DFT results

ordered Ga₀.₅Al₀.₅P₀.₇₅As₀.₂₅ (space group Amm2, no. 38)
functional: GLLB-SC
theoretical band gap: 2.33 eV

Ga2AlAs3 (space group Imm2), +2% biaxial strain in the (001) plane
functional: PBEsol+D3(BJ)
mean electron effective mass: 0.06 m_e

WZ indium(III) arsenide
functional: PW91
bulk modulus: 48 GPa
lab value: InAs (4-coordinated, F-43m): bulk modulus = 59.2 GPa

HfTi7Si7Ge (space group Pm), +1.5% biaxial strain in the (001) plane
functional: PET-OMat-S (machine-learned potential)
volume: 15.7 Å³/atom

fcc nickel
functional: DFT (PBE)
elastic Debye temperature: 484.5 K
lab value: Debye temperature = 477 K (compiled low-temperature limit)

Cd₃S₂Se (space group I-4m2, no. 119)
functional: PET-MAD-S 1.6 (machine-learned potential)
formation energy: -0.80 eV/atom

LaFeCu₄Sn (space group Pnma, no. 62)
functional: DFT (PBE)
largest spin moment on one atom: 2.610 μB

ordered AlP₀.₅As₀.₅ (space group P3m1, no. 156), P = 0.5 GPa
functional: PET-OMat-S (machine-learned potential)
volume: 22.0 Å³/atom

ordered CdPbS₁.₅Se₀.₅ (space group P3m1, no. 156)
functional: MACE-MPA-0 (machine-learned potential)
remark: without LO-TO splitting
highest zone-center phonon frequency: 272 cm-1

InAlO₃ (space group R-3c, no. 167)
functional: DFT (PBEsol)
remark: doubtful
hole mass (harmonic mean over directions): 1.738 m_e

InGa₂Sb₃ (space group P6₃mc, no. 186)
functional: PET-OMat-S+D3(BJ) (machine-learned potential)
elastic constant C44: 19.87 GPa
Poisson's ratio (Hill average): 0.280
Vickers hardness (empirical estimate): 3.535 GPa
longitudinal speed of sound in a polycrystal: 3.715 km/s
transverse speed of sound in a polycrystal: 2.054 km/s
elastic Debye temperature: 217.1 K

SnSi₂ (space group P-3m1, no. 164), in the GeSi₂ lattice
functional: DFT (PBEsol)
density of states within about 0.2 eV of the Fermi level: 0.134 states/eV per atom
shear modulus (Hill average): 28.12 GPa
Young's modulus (Hill average): 78.68 GPa
elastic constant C11: 164.7 GPa
elastic constant C12: 125.7 GPa
elastic constant C13: 96.03 GPa

BaSn₃O₄, atomically thin sheet
functional: SCAN
remark: doubtful
ionization energy: 3.10 eV

Ca₃FeAl₂Si₃ (space group P6₃/mmc, no. 194)
functional: DFT (PBE)
lattice constant a: 4.135 Å
lattice constant c: 26.30 Å

ordered Ga₀.₂₅Al₀.₇₅N (space group P-43m, no. 215), P = 4 GPa
functional: DFT (PBEsol)
volume: 10.5 Å³/atom

ordered Zr₀.₂₅Ti₀.₇₅O₂ (space group C222, no. 21), uniaxial ε_[001] = +2%, ε⊥ = 0
functional: GFN1-xTB (tight binding)
remark: doubtful
mean electron effective mass: 1.33 m_e

TiSi₅N₈ (space group I-4, no. 82)
functional: DFT (PBEsol)
theoretical band gap: 2.63 eV

Sn₂SbVO₆ (space group Amm2, no. 38)
functional: rev-vdW-DF2
remark: doubtful
hole mass (harmonic mean over directions): 1.502 m_e

magnesium metagermanate (MgGeO₃) (space group C2/c, no. 15)
functional: DFT (PBE)
formation energy: -2.14 eV/atom
lab value: MgGeO3 (phase not stated): formation enthalpy = -1208.3 kJ/mol (298 K)

HfNbP2 (space group P-3m1), P-3m1 order with 25% unlike pairs
functional: DFT (PBE)
density of states within about 0.4 eV of the Fermi level: 0.464 states/eV per atom

ordered WSe₀.₅Te₁.₅ (space group P-3m1, no. 164), P-3m1 chemical order, 20% hetero-pairs
functional: PET-OMat-S+D3(BJ) (machine-learned potential)
shear modulus (Hill average): 33.83 GPa
Young's modulus (Hill average): 83.19 GPa
highest zone-centre vibration of the computed cell: 272.8 cm⁻¹
energy relative to the P3m1 order with 20% unlike pairs: 0.067 meV/atom
Poisson's ratio (Hill average): 0.229

ordered W₀.₂Mo₀.₈C (space group Amm2, no. 38), (001) biaxial strain, ε = -0.8%
functional: DFT (PBEsol)
volume: 10.1 Å³/atom

ordered In₀.₂₅Al₀.₇₅N (space group P3m1, no. 156)
functional: r2SCAN meta-GGA
volume: 11.6 Å³/atom

FeNiN (space group P4/mmm, no. 123), (001) biaxial strain, ε = +0.5%
functional: r2SCAN meta-GGA
density of states within about 0.2 eV of the Fermi level: 0.593 states/eV per atom
mean Fermi velocity: 3.059 10⁵ m/s
spin polarisation near the Fermi level: -19.90 %
largest spin moment on one atom: 2.869 μB

Al4P3As (space group P-4m2), +2.25% biaxial strain in the (001) plane
functional: LDA+SOC
mean electron effective mass: 0.35 m_e

MgZnO2 (space group Pmn21)
functional: HSE06 hybrid DFT
theoretical band gap: 3.34 eV
lab value: Mg0.5Zn0.5O (alloy): band gap = 4.5 eV (film)

RbLaNiO₃ (space group Imm2, no. 44), P = 2 GPa
functional: DFT (PBEsol)
lattice constant a: 3.741 Å
lattice constant b: 3.803 Å
lattice constant c: 12.15 Å
density: 6.360 g/cm³
mean distance to the nearest neighbour: 2.069 Å
mean distance from the Ni site to its 4 nearest neighbours: 1.909 Å

MnCoB₂ (space group I-4m2, no. 119)
functional: DFT (PBE)
volume: 8.0 Å³/atom

Ag₂GeO₂ (space group C2/c, no. 15)
functional: MACE-MPA-0 (machine-learned potential)
volume: 16.4 Å³/atom

Ag2NbOsO6 (space group R-3)
functional: MACE-MPA-0 (machine-learned potential)
formation energy: -1.35 eV/atom

ordered In₀.₂₅Sc₀.₅Al₀.₂₅N (space group P-4m2, no. 115), under biaxial strain of +1.5% in the (001) plane, other dimensions fixed
functional: AM05
remark: doubtful
hole mass (harmonic mean over directions): 8.226 m_e

ordered Zr₀.₅Ti₀.₅Si₂ (space group F222, no. 22)
functional: PBE+rVV10L
density of states within about 0.2 eV of the Fermi level: 0.350 states/eV per atom